DFT results

compound & symmetry & system & theory & remark & result & expt. \\
\hline
cubic aluminum antimonide & - & - & SCAN & - & calculated minimum direct band gap 1.835 eV & smallest direct gap = 2.3 eV \\
RuNiAl2 & P4/mmm & neutral Ni vacancy, 32-atom cell, from the pure elements & r²SCAN & - & defect formation energy 1.43 eV & - \\
Cu1 Mg1 O2 & I4$_1$/amd, tetragonal & (001) slab, 4.5 Å film & LDA & - & density of states within about 0.2 eV of the Fermi energy 0.340 states/eV per atom & - \\
ordered W$_{0.5}$Mo$_{0.5}$Si$_2$ & C2/m, no. 12 & (100) slab, slab thickness = 11.7 Å & GGA-PBEsol & - & surface formation energy 2.73 J m-2 & - \\
In$_2$GaSbAs$_2$ & P3m1, no. 156 & $\mathrm{Si_{Ga}}$ (next to 3 As and 1 Sb), site fraction 1/6 & r²SCAN & doubtful: the moment doesn't fit the electron count, so bands are partly filled on this k-mesh & calculated HOMO-LUMO gap 0.000 eV & - \\
ordered ZnS$_{0.5}$Te$_{0.5}$ & R3m, no. 160 & (11$\bar{2}$0) slab, slab thickness = 8.1 Å & GGA-PBEsol & - & ionization energy 5.48 eV & - \\
PdNiGaAl & P4mm, no. 99 & - & PET-OMat-S (machine-learned potential) & - & c$_{44}$ 68.84 GPa; Voigt-Reuss-Hill Poisson ratio ν$_{VRH}$ 0.358; longitudinal acoustic velocity (polycrystalline average) 5.031 km s⁻¹; transverse sound velocity v$_t$ of the polycrystalline aggregate 2.366 km s⁻¹; Debye temperature from elastic constants 333.0 K & - \\
Ge2Sn3 & C2/m & neutral Ge-on-Sn antisite (next to 3 Ge and 1 Sn), 30-atom cell & GGA-PBE & - & density of states within about 0.4 eV of the Fermi energy 0.112 states/eV per atom & - \\
Nb2O5 & Pmmn & (010) surface, 19.5 Å film & GGA-PBEsol & - & EA 4.71 eV & Nb2O5 (phase not stated): electron affinity = 4.25 eV \\
GaAlB$_2$N$_4$ & P3m1, no. 156 & (11$\bar{2}$0) slab, slab thickness = 7.2 Å & r²SCAN & doubtful: it includes the strain energy of another functional's geometry & surface formation energy 0.85 J m-2 & - \\
B31 nickel monosilicide & - & (100) slab, slab thickness = 10.3 Å & r²SCAN & - & work function φ 4.92 eV & NiSi (Pnma): work function = 4.84 eV \\
TiMoC & P3m1, no. 156 & $\mathrm{B_{C}}$, site fraction 1/9 & GGA-PBE & - & a 3.020 Å; length of lattice vector c 4.830 Å; average bond length at the dopant site (6 nearest neighbors) 2.166 Å; ΔV$_{atom}$/V$_{atom}$ 0.499 % & - \\